DFT results

- tetragonal Ag₂InGaTe₄ (space group I-42m), temperature: 300: Boltzmann equation in PET-MAD, on a structure that the potential relaxed and DFT didn't coherence fraction κ_C/κ_L at room temperature (MLIP, BTE) 4.01 %, 4ph share of the total scattering rate of heat-carrying phonons at room temperature (phonon BTE with an ML potential) 21.3 %, phonon mean-free-path at a normalised accumulated thermal conductivity of 0.5 at room temperature (Peierls–Boltzmann equation, ML interatomic potential) 65.0 nm, κ_lat (a axis, 300 K, MLIP-BTE) 2.25 W/(m K), phononic thermal conductivity κ_ph parallel to the crystallographic b axis at room temperature from the BTE with a machine learning potential (MLP) 2.25 W/(m K), c-axis κ_lat at room temperature from Boltzmann transport with a machine-learned force field 1.96 W/(m K)
- Fe2OsAl2Si3 (space group P-1), temperature: 300: Boltzmann equation in r²SCAN κ_l,avg at room temperature (r²SCAN) 8.66 W/(m K), lowest principal lattice thermal conductivity at room temperature from the phonon Boltzmann equation with r2SCAN force constants 8.13 W/(m K), ratio of κ_L in the most conductive direction to that in the least conductive at room temperature (Boltzmann transport, r²SCAN) 1.14, mean relative phonon linewidth at room temperature (r2SCAN) 1.0 %, wave-like tunneling fraction of the lattice thermal conductivity at room temperature from the Boltzmann transport equation with r2SCAN 3.00 %
- tetragonal Ge₅SbTe₄ (space group I4/mmm): r²SCAN+rVV10 plasma frequency along the a axis 4.15 eV, unscreened plasma frequency along b 4.15 eV, plasma frequency for light polarized along c 2.87 eV, intraband plasma frequency maximised over crystal directions 4.15 eV
- orthorhombic Y₉Sn₄S₁₀ (space group Cmmm): r2SCAN meta-GGA V/N 23.6 A^3/atom
- monoclinic KNaBaGa₂O₂N₂ (space group P2/m): r2SCAN meta-GGA formation energy per atom -1.25 eV per atom
- trigonal Ni₂Be₂Si (space group P3m1), (01-11) surface plane, spin polarization neglected: r2SCAN meta-GGA specific surface energy 2.08 J/m²
- tetragonal Fe₂CoRh (space group P4/mmm), (110) surface plane: r2SCAN meta-GGA workfunction 4.83 eV
- bismuth ruthenate pyrochlore, (111) surface plane: r2SCAN meta-GGA specific surface energy 0.93 J/m²
- rhombohedral MoNOF₇ (space group R3m): HSE06 hybrid DFT calculated VBM–CBM gap 4.38 eV
- tetragonal ferric arsenate (space group I4₁md): r²SCAN+U bulk elastic modulus 208 GPa
- cubic CePtSn (space group F-43m): r2SCAN meta-GGA V/N 25.0 A^3/atom [expt.: CePtSn (Pna21): volume 23.07 Å³/atom (diffraction)]
- 9R-barium ruthenate: r2SCAN meta-GGA formation energy per atom -2.04 eV per atom